First-principles data

- tetragonal Cs2CdCl3I in No. 107, using the Cs2PbCl3I cell parameters: r2SCAN relative permittivity εr (electronic contribution, averaged over directions) 2.663, mean long-wavelength refractive index 1.632, birefringence Δn (ne − no) -0.023
- Ag2CdSiS2Se2 in Fmm2: PBEsol (remark: doubtful) relative permittivity εr (electronic contribution, averaged over directions) 8.018, mean long-wavelength refractive index 2.832
- tetragonal PbSi5C6 in No. 115: PBEsol (remark: doubtful) relative permittivity εr (electronic contribution, averaged over directions) 8.175, lattice thermal conductivity (κxx + κyy + κzz)/3 at 300 K 124.5 W/mK, phonon thermal conductivity perpendicular to the c-axis at 300 K 171.7 W/mK, c-axis phonon thermal conductivity κph at T = 300 K 30.13 W/mK, Tr(κL)/3 at 300 K with zero isotopic mass variance 136.2 W/mK, mean long-wavelength refractive index 2.859
- cubic potassium tantalum oxide (KTaO3) in No. 221, uniaxial [001] strain of -1.2%: r2SCAN relative permittivity εr (electronic contribution, averaged over directions) 4.896, mean long-wavelength refractive index 2.213, birefringence Δn (ne − no) -0.007 [observed: unstrained KTaO3 (Pm-3m): electronic permittivity 4.592, refractive index 2.152 (single crystal, refractive index at 1539 nm)]